With PBEsol, we obtain for GeSi3O8 [Immm] (at 2 GPa) a volume of 8 Å3/atom.
With PBE+D3(BJ), we obtain for PbHgTe2 [R3m] a volume of 38 Å3/atom.
With GFN1-xTB (tight binding), we obtain for kochkarite (PbBi4Te7) [P-3m1] (+0.8% uniaxial strain along [11-20]) a volume of 30 Å3/atom.
Calculations on InGa2AlO6 [R3] (+0.5% uniaxial strain along [1-100]) with r2SCAN yield a volume of 10 Å3/atom.
With PET-OMat-S+D3(BJ) (machine-learned potential), we obtain for 4H-SnS2 a volume of 23 Å3/atom.
With r²SCAN+rVV10, we obtain for anatase (TiO2) (at 6 GPa) a volume of 11 Å3/atom. In experiments on TiO2 (I41/amd) at ambient pressure, the volume is 12.01 Å³/atom (diffraction).
With SevenNet-0 (machine-learned potential), we obtain for RuCo2PtAl4 [Cmmm] (-1% biaxial strain in the (001) plane) a volume of 13 Å3/atom.
Calculations on Mg2ZnCl6 [C2/m] (-1% biaxial strain in the (001) plane) with MACE-MPA-0+D3(BJ) (machine-learned potential) yield a volume of 21 Å3/atom.
With PET-OMAD-S (machine-learned potential), we obtain for Pd5PtGe3 [Amm2] (-3% biaxial strain in the (001) plane) a volume of 15 Å3/atom.
Calculations on BaHgF4 [R-3m] (at 4 GPa) with PBE yield a volume of 17 Å3/atom.
Calculations on Ta5Ge3 [I4/mcm] with r2SCAN yield a volume of 17 Å3/atom.
Calculations on FePt3 [P4/mmm] (+1% biaxial strain in the (001) plane) with EAM (force field) yield a volume of 14 Å3/atom. Experimentally, unstrained FePt3 (Pm-3m) has a volume of 14.42 Å³/atom (diffraction).